DFT results

Within HSE06, a neutral As interstitial in Ba3Ca3As2P4 in P-62m (36-atom cell) is found to have a calculated largest E_g near the Fermi energy of 1.094 eV and a calculated energy gap between occupied and unoccupied states of 0.000 eV.
wurtzite-stannite Cu2HgGeS4 in Pmn21, orthorhombic was studied in r2SCAN0, where its calculated largest E_g near the Fermi energy equals 2.176 eV and its calculated energy gap between occupied and unoccupied states equals 2.176 eV. Measurements on Cu2HgGeS4 (Pmn21) find a band gap of 1.6 eV (high-temperature orthorhombic).
Within M06-SX, Br1 Te1 Y1 in Pmmn, orthorhombic is found to have a calculated largest E_g near the Fermi energy of 2.168 eV and a calculated energy gap between occupied and unoccupied states of 2.168 eV.
Within rVV10, In on the Si site in akimotoite (magnesium metasilicate) (site fraction 1/8) is found to have a calculated largest E_g near the Fermi energy of 4.826 eV and a calculated energy gap between occupied and unoccupied states of 0.000 eV. In experiments on undoped MgSiO3 (enstatite, Pbca), the band gap is 8.8 eV (300 K, normal-incidence specular reflectance).
Within HSE06, Zn on the Al site in Ag1 Al2 Cu1 Se4 in I-42m, tetragonal (25% Zn substitution) is found to have a calculated largest E_g near the Fermi energy of 1.638 eV and a calculated energy gap between occupied and unoccupied states of 0.000 eV.
A neutral O monovacancy (next to 1 Co and 1 Ge) in melilite-type Ba2CoGe2O7 (24 atoms/cell) was studied in RS-DDH, where its calculated largest E_g near the Fermi energy equals 4.676 eV, its calculated energy gap between occupied and unoccupied states equals 4.676 eV, its net spin magnetic moment per cell equals 6 μB and its largest single-site spin moment (m_max) equals 2.619 μB.
Cd4 S4 Se3 Zn3 in R3m, rhombohedral was studied in HSE06, where its calculated largest E_g near the Fermi energy equals 1.733 eV and its calculated energy gap between occupied and unoccupied states equals 1.733 eV.
Within HSE06, Ta substituting for Ag in chalcopyrite AgAlS2 in I-42d (1 in 10) is found to have a calculated largest E_g near the Fermi energy of 1.927 eV, a calculated energy gap between occupied and unoccupied states of 0.535 eV, a net spin magnetic moment per cell of 4 μB and a largest single-site spin moment (m_max) of 1.832 μB. In experiments on undoped AgAlS2 (chalcopyrite, I-42d), the band gap is 3.13 eV.
Within PBEsol, Fe on the Cu site in delafossite copper aluminum oxide in R-3m, rhombohedral (14.3% Fe substitution) (remark: doubtful: the run may have ended in a false, metastable or unconverged electronic or spin state) is found to have a calculated largest E_g near the Fermi energy of 0.554 eV and a calculated energy gap between occupied and unoccupied states of 0.000 eV.
Within r²SCAN, Pb5 S5 Se2 Sn2 in Cm, monoclinic is found to have a calculated largest E_g near the Fermi energy of 0.292 eV and a calculated energy gap between occupied and unoccupied states of 0.292 eV.
Neutral antisite Ti on the Zr sublattice (site 1 of 2) in Mg1 O5 Ti1 Zr1 in Cm, monoclinic (48 atoms/cell) was studied in HSE06, where its calculated largest E_g near the Fermi energy equals 4.720 eV and its calculated energy gap between occupied and unoccupied states equals 4.720 eV.
Within HSE06, neutral antisite Se on the S sublattice (site 3 of 4) in Cd8 S4 Se1 Te3 in P1, triclinic (32 atoms/cell) is found to have a calculated largest E_g near the Fermi energy of 1.081 eV and a calculated energy gap between occupied and unoccupied states of 1.081 eV.
Ge on the B site in magnesium boron nitride in P4/mmm, tetragonal (site fraction 1/8) was studied in HSE06, where its calculated largest E_g near the Fermi energy equals 1.639 eV and its calculated energy gap between occupied and unoccupied states equals 0.000 eV.
Within DD-PBE0, Bi2 La1 Li2 Na1 in C2/m, monoclinic is found to have a calculated largest E_g near the Fermi energy of 0.468 eV and a calculated energy gap between occupied and unoccupied states of 0.468 eV.
Within LDA+U, Sb substituting for V in Cs2VF6 in Fm-3m (1 in 4) (remark: doubtful: the cells may differ in a second way, such as a distortion that only some of them made, so their differences needn't come from the stated change) is found to have a calculated largest E_g near the Fermi energy of 3.159 eV.
Within PBE0, Mg3SeTe2 in Cc is found to have a calculated largest E_g near the Fermi energy of 3.810 eV and a calculated energy gap between occupied and unoccupied states of 3.810 eV.
Se substituting for O (site 1 of 2) in Mn3B2O6 in Pnnm (1 in 24) was studied in B3LYP (remark: not the ground state), where its calculated largest E_g near the Fermi energy equals 3.462 eV, its calculated energy gap between occupied and unoccupied states equals 3.462 eV, its net spin magnetic moment per cell equals 60 μB and its largest single-site spin moment (m_max) equals 4.449 μB.
Within HSE06, a neutral Ba monovacancy in Ba2 Cd1 F2 Se2 in P-4m2, tetragonal (28 atoms/cell) (remark: doubtful: the moment doesn't fit the electron count, so bands are partly filled on this k-mesh) is found to have a calculated largest E_g near the Fermi energy of 2.535 eV, a calculated energy gap between occupied and unoccupied states of 0.000 eV, a net spin magnetic moment per cell of 1 μB and a largest single-site spin moment (m_max) of 0.162 μB.
Cd on the Fe site in Fe1 Li1 O6 Sn2 in C2/c, monoclinic (site fraction 1/4) was studied in DSH (remark: not the ground state), where its calculated largest E_g near the Fermi energy equals 2.718 eV, its calculated energy gap between occupied and unoccupied states equals 1.091 eV, its net spin magnetic moment per cell equals 16 μB and its largest single-site spin moment (m_max) equals 4.357 μB.
Within rVV10, Mo on the Ge site in Bi2 Ge1 Te4 in R-3m, rhombohedral (site fraction 1/4) (remark: doubtful: the moment doesn't fit the electron count, so bands are partly filled on this k-mesh) is found to have a calculated largest E_g near the Fermi energy of 0.366 eV and a calculated energy gap between occupied and unoccupied states of 0.000 eV. In experiments on undoped Bi2 Ge1 Te4 (R-3m), the band gap is 0.2 eV.
Cr on the Mo site in molybdenum dinitride in P-6m2, hexagonal (site fraction 1/12) was studied in PBE0, where its calculated largest E_g near the Fermi energy equals 1.547 eV and its calculated energy gap between occupied and unoccupied states equals 1.547 eV.
Within r2SCAN+D3(BJ), Sb on the Se site (next to 2 Bi, 1 La and 3 Li) in Bi1 La1 Li2 Se4 in P2/m, monoclinic (site fraction 1/16) is found to have a calculated largest E_g near the Fermi energy of 0.869 eV and a calculated energy gap between occupied and unoccupied states of 0.000 eV.
Within PBEsol, neutral antisite Ni on the Ti sublattice in Hf1 Ni4 Si4 Ti3 in P-43m, cubic (24 atoms/cell) (remark: doubtful: the moment doesn't fit the electron count, so bands are partly filled on this k-mesh) is found to have a calculated largest E_g near the Fermi energy of 0.220 eV and a calculated energy gap between occupied and unoccupied states of 0.000 eV.
F on the O site (next to 2 Nb) in tetragonal potassium niobate (site fraction 1/24) was studied in r2SCAN+D3(BJ)-ATM, where its calculated largest E_g near the Fermi energy equals 2.057 eV and its calculated energy gap between occupied and unoccupied states equals 0.000 eV.